DFT results

Q: What does vdW-DF-cx give for ZrTiN2 (P4/mmm) (+3% uniaxial strain along [001])?
A: The calculated VBM–CBM gap is 0.00 eV.

Task: estimate the GGA-PBE result for cobalt (Co) (Im-3m) (remark: doubtful: the cell is unstable against strain in DFT).
Answer: elastic stiffness constant C11 194.5 GPa, elastic stiffness constant C12 218.8 GPa and elastic stiffness constant C44 140.3 GPa

Q: What does MACE-MPA-0 (machine-learned potential) give for NiAs-type CrSb (P63/mmc) (at 5 GPa)?
A: The lowest optical phonon frequency at Γ (imaginary shown as negative) is 133.8 cm-1.

Measurements on unstrained RuSi (P213) find a band gap of 0.31 eV (activated resistivity).
Q: What does GW (G0W0@PBE) give for FeSi-type RuSi (P213) (-0.75% biaxial strain in the (001) plane) (remark: doubtful: the step to a band edge, which was taken from another method's bands, may not hold here)?
A: The calculated lowest direct band-gap energy E_dir is 0.541 eV.

Task: estimate the GW (G0W0@PBE) result for CuAu-ordered GaAlN2 (-1.5% biaxial strain in the (110) plane).
Answer: calculated VBM–CBM gap 4.13 eV

Task: estimate the LAK result for PbSi6C4Ge3 (R3m).
Answer: DOS within ~0.4 eV of EF 0.220 states/eV per atom

Task: estimate the MACE-MPA-0 (machine-learned potential) result for Y2Tl5In (I4/mmm).
Answer: bulk modulus B 50 GPa

Q: What does rev-vdW-DF2 give for Pt5SSe6Te3 (P3m1) (-1% biaxial strain in the (0001) plane)?
A: The DOS within ~0.4 eV of EF is 0.371 states/eV per atom, the strain energy is 2.189 meV atom⁻¹ and the mean in-plane normal stress in the tension-positive convention is -1.617 GPa.